DFT results

Rb2Na2TiSe4 (space group C222) | PET-MAD-S 1.6+D3(BJ) (machine-learned potential) | formation energy -1.4 eV per atom
LiScAuAl (space group F-43m) | DFT-LDA | elastic constant C44 95.29 GPa | Poisson's ratio (Hill average) 0.245 | longitudinal speed of sound in a polycrystal 5.178 km/s | transverse speed of sound in a polycrystal 3.009 km/s | elastic Debye temperature 397.2 K
CuGaW2O6 (space group R3), +1.6% biaxial strain in the (0001) plane, other dimensions held | r2SCAN meta-GGA | lowest optical phonon at the zone centre (negative if imaginary) -264.1 cm⁻¹
WGe2 (space group I4/mmm) | r2SCAN meta-GGA | elastic Debye temperature 469.5 K
TaTiGe2Si2 (space group Amm2) | mBEEF | formation energy -0.2 eV per atom
CN (space group Pnnm), +0.5% uniaxial strain along [010] | B3LYP | volume 6 Å³ per atom
SrZrP2O8 (space group C2/m) | DFT-LDA | formation energy -3.2 eV per atom
MgCd3O4 (space group P-43m) | r2SCAN meta-GGA | formation energy -1.6 eV per atom
ZrZnGa2 (space group P4/mmm) | MS2 | density of states within about 0.2 eV of the Fermi level 0.250 states/eV per atom | mean Fermi velocity 8.741 10⁵ m/s
ZrSn2S2Se4 (space group P3m1), +1.2% uniaxial strain along [0001] | MACE-MPA-0+D3(BJ) (machine-learned potential) (remark: without LO-TO splitting) | highest zone-center phonon frequency 310 cm⁻¹
zincblende CdO | r2SCAN0 | calculated band gap 1.9 eV [measured: CdO (Fm-3m): optical gap = 2.5 eV]
CaSn2 (space group Cmcm) | HSE06 hybrid DFT (remark: doubtful) | density of states within about 0.2 eV of the Fermi level 0.509 states/eV per atom
Pd2NiIn4 (space group R-3m) | optB86b-vdW (remark: doubtful: it includes the strain energy of another functional's geometry) | formation energy -0.2 eV per atom
PtNi5 (space group P-6m2), +0.75% biaxial strain in the (0001) plane | DFT (PBEsol) | net magnetic moment 0.6 μB per atom
Sr2AuAl (space group R3m), on the lattice of Sr2PdAl | DFT (PBEsol) | resistivity at 300 K 52 μΩ cm
KHgBiF6 (space group P-6) | SevenNet-l3i5 (machine-learned potential) | formation energy -2.2 eV per atom
SnSi7 (space group P-4m2), +2.4% biaxial strain in the (001) plane | HSE06 hybrid DFT | calculated smallest direct gap 0.788 eV
ZrSnPtS6 (space group Cm), on the lattice of ZrSnPtSe6 | vdW-DF-C09 | calculated smallest direct gap 1.123 eV
K2MgTiTe4 (space group I-42m) | HSE06 hybrid DFT | calculated band gap 2.0 eV
TiRuAgPt (space group Pmmm) | r2SCAN meta-GGA | density of states within about 0.2 eV of the Fermi level 0.852 states/eV per atom | mean Fermi velocity 2.916 10⁵ m/s | Drude plasma energy (mean over directions) 4.139 eV | resistivity times mean free path, ρλ (mean over directions) 10.85 10⁻¹⁶ Ω m²
Rh7Ga (space group Fm-3m) | r2SCAN+SOC | formation energy -0.2 eV per atom
Zr4Ga2CN (space group P-3m1) | optB88-vdW (remark: doubtful: it includes the strain energy of another functional's geometry) | formation energy -1.1 eV per atom
Ru2Ni (space group P-3m1), +0.8% biaxial strain in the (0001) plane | TM | calculated band gap 0.0 eV
ZnSiO3 ilmenite, at 10 GPa | r2SCAN meta-GGA | volume 9 Å³ per atom [measured: ZnSiO3 (C2/c) at ambient pressure: volume = 11.05 Å³/atom (diffraction)]
MgAg2GeS4 (space group P-42m) | HSE06 hybrid DFT | calculated band gap 1.7 eV
Si (space group C2/m) | HSE06 hybrid DFT | calculated smallest direct gap 1.082 eV [measured: Si (Fd-3m): smallest direct gap = 3.3 eV (298 K)]
RbTlIn2Cl4 (space group P2/m) | OFR2 (remark: doubtful) | hole mass (harmonic mean over directions) 0.409 m_e
Pb7Ge9 (space group P3m1) | r2SCAN meta-GGA | volume 31 Å³ per atom
InGa3AlP5 (space group R3m) | r2SCAN meta-GGA | formation energy -0.5 eV per atom
NaBC (space group P6_3/mmc) | DFT (PBEsol) (remark: doubtful) | static dielectric constant 12
ZrTe2S6 (space group C2/m), -2% biaxial strain in the (001) plane | r2SCAN0 | calculated smallest direct gap 2.163 eV
Al2ZrO5 (space group Cmcm), +1% biaxial strain in the (001) plane, other dimensions held | r2SCAN meta-GGA | mean distance to the nearest neighbour 1.897 Å | shortest distance from O to its first shell of neighbours 1.829 Å | longest distance from O to its first shell of neighbours 2.253 Å